## GaAl3N4 (Pmm2)
hybrid DFT (HSE06) results
calculated E<sub>g</sub>: 4.4 eV
experimental value: Al0.75Ga0.25N (alloy, wurtzite, P63mc): band gap 5.25 eV (film, 300 K, deep-UV photoluminescence)